Simulation summary

When a Ta interstitial in beta-N<sub>4</sub>Si<sub>3</sub> (space group P6<sub>3</sub>/m) (in its lowest form at each charge) is calculated with HSE06 (remark: not checked against measurements), the ΔV<sub>rel</sub> (q = +2, E<sub>F</sub> = E<sub>V</sub>) is 3.8 Å^3 and the charge-state +2 relaxation volume, Fermi level pinned to the conduction band edge is 8.2 Å^3.

We ran HSE06 on r²SCAN geometries on a Zn atom (bonded to 5 O at 1.92 to 2.21 Å) in a-In–Ga–Zn–O with cation ratio In:Ga:Zn = 3:1:2 (defect-free, quenched sample 1) (remark: such values missed their lab check; a learned potential made the glass) and found that its ⁶⁷Zn quadrupolar coupling constant C_Q is 26.7 MHz.

We ran RPBE//rev-vdW-DF2 on CHNH* dissociation to HCN* + H* over Si-terminated TiSi(210) (lattice constants b < c < a) and found that its forward activation barrier from the adsorbed reactant is 1.35 eV.

When Sc-substituted GaN in the rocksalt structure (Sc cation-site fraction 50%) (stress-free, one quasi-random Ga24Sc24N48 cell) is calculated with PBEsol, the a-axis lattice constant is 4.358 angstrom.

We ran r²SCAN on a Ga atom (neighbours O at 1.79, 1.82, 1.86 and 1.89 Å; nearest metal Zn at 2.78 Å; 2.76 Å from the defect) at interstitial H (charge 0; as H on metal; nearest metals Zn at 1.8 Å, Ga at 2.8 Å, Zn at 2.9 Å, Zn at 3.0 Å and Zn at 3.2 Å) in a-In–Ga–Zn–O with cation ratio In:Ga:Zn = 1:3:6 (remark: a learned potential made the glass; the structure isn't a minimum in HSE06; this method's Ga and In couplings were 30 to 70% too small in two measured radicals; the isotropic part lacks core polarization; this form is never the stable one in HSE06) and found that its isotropic hyperfine parameter for ⁶⁹Ga is -22.0 MHz, its principal hyperfine parameter A<sub>ii</sub>(⁶⁹Ga), smallest by absolute value is -21.5 MHz, its principal ⁶⁹Ga hyperfine coupling constant of intermediate magnitude is -22.0 MHz and its largest-magnitude principal component of the gallium-69 hyperfine interaction is -22.5 MHz.

We ran B3LYP-D4/C-PCM on the first intermediate in the aqueous cleavage of the Si-Si bond of Si(OH)3-SiH3 (a cluster model of silicon) by water (helped by NH3) (3 further explicit waters, etchant at 1 mol/L, associative path; at this point: adduct) and found that its distance between the central Si and the leaving Si is 2.367 angstrom.

We ran a collision-limit estimate on r²SCAN-D4//PBE0-D3(BJ) on the gas-phase reaction Ir(CO)4 → Ir(CO)3 + CO (remark: not checked against measurements) and found that its upper-limit estimate of log10(k<sub>∞</sub> / s⁻¹) at T = 200 °C is 1.7, its upper-limit estimate of log10(k<sub>∞</sub> / s⁻¹) at T = 300 °C is 4.6 and its upper-limit estimate of log10(k<sub>∞</sub> / s⁻¹) at T = 400 °C is 6.6.

We ran ωB97M(2) with measured sublimation enthalpies and rev-vdW-DF2's formation energy of the solid on the reaction 3 RhF6(g) + 17/2 SiH4(g) → Rh3Si4(s) + 9/2 SiF4(g) + 17 H2(g) (remark: the same calculation in ωB97M-V missed its lab check) and found that its enthalpy of reaction at 298 K is -58.83 eV.

When a W interstitial in AlN is calculated with r²SCAN (remark: the spin is unsure; a lower state may be missing; the guest may have taken a host atom's site), the number of unpaired electrons in the +5 charge state is 1, the number of unpaired electrons in the +4 charge state is 2, the on-site magnetic moment of W in the +5 charge state, integrated over the PAW sphere is 0.79 Bohr magnetons and the on-site magnetic moment of W in the +4 charge state, integrated over the PAW sphere is 1.41 Bohr magnetons.

We ran HSE06 on r²SCAN geometries on an O atom (bonded to 3 In and 1 Zn; 2.85 Å from the defect) at an O vacancy (charge 0; the missing O was bonded to 2 In and 2 Zn; nearest metals In at 2.1 Å, In at 2.1 Å, Zn at 2.5 Å, Zn at 2.6 Å and Ga at 3.7 Å) in low-density amorphous InGaZnO<sub>4</sub> (5.24 g/cm³) (remark: such values missed their lab check; a learned potential made the glass; includes a lasting rearrangement of the glass) and found that its ¹⁷O quadrupolar coupling constant C_Q is -2.07 MHz.

We ran scalar-relativistic r²SCAN on a pair of neutral Xe and Hg atoms in vacuum (lowest electronic state found, positive if the Hg end is positive) and found that its electric dipole moment μ(r = 2.6 Å) is -2.11 D, its electric dipole moment μ(r = 2.8 Å) is -1.61 D, its electric dipole moment μ(r = 3 Å) is -1.18 D, its electric dipole moment μ(r = 3.25 Å) is -0.77 D, its electric dipole moment μ(r = 3.5 Å) is -0.48 D and its electric dipole moment μ(r = 3.75 Å) is -0.29 D.

We ran r²SCAN on Si dangling bond with two Si and one O back bonds near the Si(001)/Al<sub>2</sub>O<sub>3</sub> interface (0.6 Å into the Si from interface 1, the upper (001) face of Si against Al2O3, total charge 0, reaction: Si-H → bare Si + H in a nearby bond) (remark: one path at one site in one model; more than one step, with one saddle converged; only H's modes are counted; the same calculation in HSE06 missed its lab check) and found that its ΔZPE of the forward barrier for H is -0.063 eV, its ΔZPE of the forward barrier for D is -0.045 eV, its zero-point correction to the reverse barrier with hydrogen is -0.060 eV, its change in reverse barrier height due to zero-point energy, D case is -0.043 eV, its ZPE correction to the reaction energy (H) is -0.003 eV and its reaction-energy shift from zero-point motion for ²H is -0.002 eV.

We ran HSE06 on an O vacancy in a stack of amorphous SiO2 between TaN(001) electrodes with 4.0 more O per nm² (2.0 Å from the electrode's outer plane at interface 2, at a site bonded to 1 Si + 1 Ta, 8.0×10¹³ per cm²) (remark: one site in one model; only its sign was checked against measurements) and found that its electron barrier shift (positive for an increase in effective work function) is 0.12 eV.

We ran r²SCAN + SOC + Boltzmann transport with a constant mean free path on Mg<sub>2</sub>Rh (space group I4/mmm) (r2SCAN structure) (remark: the same calculation in r2SCAN missed its lab check) and found that its apparent charge-carrier density from the modulus of the mean Hall constant at 295 K is 3.88 ×10²² cm⁻³ and its μ<sub>H</sub>(295 K) per nm of mean free path is 1.22 cm² V⁻¹ s⁻¹.

When wurtzite ZnO doped with 50% Mg on the cation sites ((0001) film at +2% biaxial strain, one quasi-random Zn24Mg24O48 cell) is calculated with r²SCAN (remark: not checked against measurements), the ε<sub>⊥</sub>(0) relative to c at fixed strain is 6.99 and the static k value along c at fixed strain is 8.62.

When the reaction O-H* + MoOCl4 → O-MoOCl3* + HCl (first ligand exchange) on monoclinic HfO<sub>2</sub>(-111) ALD starting surface with 2.3 terminal hydroxyls and 2.3 bridging hydroxyls (OH) per nm² (1.31 nm² cell) is calculated with transition-state theory on HSE06-D3(BJ)//r²SCAN+rVV10 (remark: r2SCAN+rVV10 missed its lab check on barriers; a lower path may exist), the log10(k/s⁻¹) from the adsorbed state at 100 °C is 5.2, the log10(k/s⁻¹) from the adsorbed state at 200 °C is 6.7, the log10(k/s⁻¹) from the adsorbed state at 300 °C is 7.7 and the log10(k/s⁻¹) from the adsorbed state at 400 °C is 8.5.

We ran harmonic transition-state theory on RPBE//rev-vdW-DF2 on CH<sub>3</sub>NH<sub>2</sub>_ads → CH<sub>2</sub>NH<sub>2</sub>_ads + H_ads on silicon-terminated CoSi<sub>2</sub>(111) and found that its log10 k<sub>f</sub>(200 °C) in s⁻¹ is -4.1, its log10 k<sub>f</sub>(300 °C) in s⁻¹ is -1.3, its log10 k<sub>f</sub>(400 °C) in s⁻¹ is 0.6, its log10 of the reverse rate coefficient in s⁻¹ per surface site at 300 °C, for unit coverages of the reacting species is 5.2 and its common logarithm of the reaction probability per molecule striking the surface from the gas at 300 °C is -13.5.

We ran rev-vdW-DF2 on the Al_Si defect 5.0 Å beneath the Ni/Si-terminated (010) surface of NiSi (axes b < a < c) and found that its vertical offset of Al above the highest atoms of the clean substrate is -4.95 angstrom, its deviation of the aluminum atom from the regular lattice position is 0.06 angstrom, its distance between Al and the closest Ni atom is 2.37 angstrom, its distance between Al and the closest Si atom is 2.69 angstrom, its Al Bader charge is 1.77 e and its largest atomic displacement in the host lattice is 0.13 angstrom.

We ran PBEsol on rescaled r²SCAN geometries on an extra O atom in amorphous Ta50Si20N30 (in one cell, at the most stable site, with nearby atoms Ta 2.04, Ta 2.12, Ta 2.13, Ta 2.16 Å away, without zero-point energy) (remark: not checked against measurements; a learned potential made the glass) and found that its solution energy E<sub>sol</sub> at the lowest-energy site (per atom, referenced to triplet O<sub>2</sub> gas) is -3.37 eV.

When IrCp(CO)₂-based thermal ALD of Ir on the Ir(211) substrate with H<sub>2</sub>O as the reactant gas (doses: 10 Pa for 2 s then 100 Pa for 10 s, with 5 s purges) is calculated with a mean-field microkinetic model on r²SCAN+rVV10//rev-vdW-DF2 (worse than guessing on published processes) (remark: this model missed its lab check; every site acts as a step edge in the model; the precursor already loosens a ligand as it lands; the model has no sink for the precursor's carbon, so any that stays limits growth), the lower limit of the ALD temperature window (scanned from 50 to 400 °C) is 275 °C.

When a B atom (in B2H5; bonded to 3 H and B, and to 3 Ru of the surface) of reacted B2H6 (split into B2H5 (on Ru) and H (on Ru)) on bare Ru(0001) (coverage 0.99 per nm²) is calculated with r²SCAN on r²SCAN+rVV10 geometries (remark: other products may be lower), the Q<sub>Bader</sub> of B (ground state) is 1.09 e, the net Bader charge of the core-ionized boron atom, core-hole charge included is -0.46 e and the adsorbate Bader electron gain in the core-hole state (overstates charge transfer) is 1.00.

When Hf on Al's site next to interstitial H in alpha-Al2O3 (space group R-3c) (charge -1, C1 but nearly C3 symmetry) is calculated with RPBE at r²SCAN's lattice, the d(H–Al) at the defect is 1.690 angstrom.

When an Al atom (bonded to 4 O at 1.76 to 1.79 Å; 5.3 Å into the amorphous Al2O3 from the electrode's outer plane) in a stack of amorphous Al2O3 between W(110) electrodes is calculated with r²SCAN ΔSCF (remark: atoms' shifts narrowly missed their lab check; one small model of the interface; the stack has a lower, rebuilt form; the oxide's binding energies are probably too high), the Al 2p binding energy relative to the Fermi level, calibrated to one measured line is 75.46 eV.

We ran r²SCAN+rVV10 on a C atom (in C5H16NSi, which has no bond to the surface; bonded to 3 H and Si; C-Si 1.86 Å) of reacted SiMe3(NMe2) (turned into C5H16NSi (with H from the slab, with no bond to the surface)) on hydroxylated (001) surface of anatase TiO<sub>2</sub> with 4.7 terminal OH groups per nm² (coverage 0.78 per nm²) (remark: the real surface's full reconstruction is left out; other products may be lower) and found that its internuclear distance of the carbon-hydrogen bond is 1.09 angstrom and its perpendicular height above the outermost heavy atom of the adsorbate-free substrate is 4.7 angstrom.

Experimentally, Pd2SnY (Fm-3m) has a = 6.716 Å (polycrystal, powder X-ray diffraction). We ran r²SCAN on L21 Pd<sub>2</sub>SnY (remark: the lattice has imaginary phonons at 295 K in one or more functionals) and found that its cell parameter a is 6.752 angstrom.

When an Os-for-Zr substitution in monoclinic O<sub>2</sub>Zr (space group P2<sub>1</sub>/c) (net spin 1 μB at charge -3 and 0 μB at charge -4, in a metastable form at charge -4) is calculated with r²SCAN (remark: one charge is never the lowest (negative U); it has rearranged away from the named sites; one charge would lose its carrier to a band), the ΔQ (-3/-4) is 2.58 amu^½ Å and the max. atomic displacement, -3/-4 is 0.17 angstrom.

When a surface Ti atom (bonded to 2 O and 3 N, and to N of the adsorbate; 1.0 Å below the adsorbate-free surface's top heavy atom; one of 2 alike) beside adsorbed atomic N on (111) surface of TiN with a full oxygen overlayer where the next nitrogen layer would lie and hydrogen on every third oxygen atom (coverage 1.08 per nm²) is calculated with r²SCAN ΔSCF on r²SCAN+rVV10 geometries (remark: its lab check passed, but had no case like this; an idealized termination; its calibration, in a metal, may not carry over; a bond of the surface opens), the Ti 2p3/2 binding energy (referenced to the Fermi level, calibrated to one measured line) is 455.37 eV.

When gaseous Co(C12H20P)(acac) (C12H20P has SMILES CC(C)(C)c1ccc(C(C)(C)C)[p-]1) (from the crystal with space group P-1, 2 formula units per primitive cell) is calculated with r²SCAN on an unrelaxed geometry taken from a crystal, the energy of the S = 3/2 state relative to the S = 1/2 state is 70 kJ/mol and the energy of the S = 5/2 state relative to the S = 1/2 state is 354 kJ/mol.

When a Zn atom (bonded to 4 O; 3.87 Å from the defect) at an O vacancy (charge +2; the missing O was bonded to 1 In and 3 Zn; nearest metals Zn at 2.0 Å, Zn at 2.0 Å, Zn at 2.3 Å, In at 2.4 Å and In at 3.3 Å) in a-In–Ga–Zn–O with cation ratio In:Ga:Zn = 1:1:2 is calculated with r²SCAN (remark: such values missed their lab check; a learned potential made the glass; includes a lasting rearrangement of the glass), the ⁶⁷Zn quadrupolar coupling constant C_Q is -22.3 MHz and the asymmetry η<sub>Q</sub> of the quadrupole coupling tensor is 0.83.

We ran r²SCAN+rVV10//rev-vdW-DF2 on cyclo[CH<sub>2</sub>CH<sub>2</sub>CH<sub>2</sub>CH<sub>2</sub>CH<sub>2</sub>CH]/tetragonal MoSi<sub>2</sub>(112) (Si-terminated) (remark: the same calculation in rev-vdW-DF2 missed its lab check) and found that its formation energy referenced to gas-phase CH<sub>4</sub> and H<sub>2</sub> is 3.62 eV.

When a 3-atom iridium nucleus on the surface of monolayer MoSe<sub>2</sub> (lowest form found, unreacted with the surface) is calculated with PBEsol (remark: the same calculation in r2SCAN+rVV10 missed its lab check; rests on an intact structure that is metastable against reacting with the surface), the island binding energy per atom with respect to well-separated adatoms (> 0 if bound) is 1.04 eV and the ΔE for detaching one adatom to infinite separation on the surface is 2.53 eV.

When wurtzite AlN doped with 25% Sc on the cation sites, with the dopants aligned in continuous columns along the c axis (stress-free, Al36Sc12N48 cell, lowest unconstrained path found for polarization reversal in 48 formula units) is calculated with HSE06 on r²SCAN+rVV10 geometries (remark: not checked against measurements), the barrier height for polarization switching is 73.4 meV per formula unit.